Compound; Symmetry; Case; measured; Method; Result
hexagonal manganese iron silicide MnFeSi; P-62m, No. 189; elements: metals; -; r2SCAN; minimum anti-site pair energy 0.38 eV
monoclinic SRO (SrRuO3); C2/c, No. 15; -; SrRuO3 (Pnma): volume = 12.08 Å³/atom (diffraction); r2SCAN; mean atomic volume 12.5 A^3/atom
(100)-oriented monoclinic CaSi2O5 surface; P21/c, No. 14; atoms: as cut; -; band alignment in G0W0 (on r²SCAN's bands); "E_vac − E_VBM at the G0W0 level 4.46 eV; G0W0 electron affinity -3.88 eV"
orthorhombic thulium beryllium oxide Tm2BeO4; Pnma, No. 62; -; -; r2SCAN; bulk modulus B 132 GPa
SrHfN2; Pna21; -; -; r2SCAN; "volumetric mass density 6.74 g/cc; energy relative to competing phases 21 meV atom⁻¹; cohesive energy E_c 6.03 eV atom⁻¹"
tetragonal TiTa2Sn intermetallic; P4/nmm, No. 129; -; -; r2SCAN; computed energy band gap 0.00 eV
(110)-oriented cubic praseodymium ruthenium germanide Pr3Ru4Ge13 surface; Pm-3n, No. 223; -; -; r2SCAN; surface energy 1.11 J/m²
tetragonal VLi4Na2SbS8; P-4m2, No. 115; -; -; r²SCAN+rVV10; "volumetric mass density 2.23 g/cc; energy relative to competing phases 106 meV atom⁻¹; cohesive energy E_c 3.58 eV atom⁻¹"